Computed values

With rev-vdW-DF2, we obtain for tetragonal SiH₈ (space group I-4m2) (at p = 0.5 GPa) a harmonic mean of the directional hole effective masses of 2.786 m_e.
Calculations on tetragonal ferrous oxide (space group I4/mmm) with DFT-LDA (remark: not the ground state) yield a density of electronic states g(E) within roughly 0.4 eV on either side of the Fermi level of 1.295 states/eV per atom and a largest local magnetic moment (spin contribution) of 3.292 Bohr magnetons. Measurements on FeO (Fm-3m) find an ordered moment of 4.03 μB (for Fe, for the composition Fe₀.₉₉O, at 8 K, by neutron diffraction, on a powder).
Calculations on cubic AlCo₇ (space group Fm-3m) with PBEsol+SOC yield a net magnetic moment μ of 1.26 μB/atom.
Calculations on LiAl2 (space group Fm-3m) with DFT (PBEsol) yield an elastic stiffness c44 of 20.37 GPa, a νH of 0.342, a vL (polycrystal) of 5.976 km s⁻¹, a transverse elastic wave velocity in the polycrystal of 2.928 km s⁻¹ and a Debye temperature from elastic constants of 376.7 K.
Calculations on NaAgO2 (space group Cmcm) with SevenNet-l3i5 (machine-learned potential) yield an enthalpy of formation of -0.64 eV atom⁻¹.
With r2SCAN meta-GGA, we obtain for orthorhombic scandium digermanide (space group Cmcm) a lattice parameter along the a axis of 3.862 angstrom, a unit-cell edge length b of 15.09 angstrom, a unit cell dimension c of 3.790 angstrom, a calculated density of 5.719 g/cm^3 and an avg. NN distance rNN of 2.679 angstrom.
Calculations on orthorhombic Pd₂Fe (space group Pnma) with EAM (force field) yield a K0 of 193 GPa.
Calculations on tetragonal TiHgCu₂S₄ (space group I-42m) (under uniaxial strain of +1.5% in the [100] direction) with r2SCAN meta-GGA yield an E_strained − E_unstrained of 0.512 meV/atom and a stress along the uniaxial loading direction (positive for tension) of 0.585 GPa.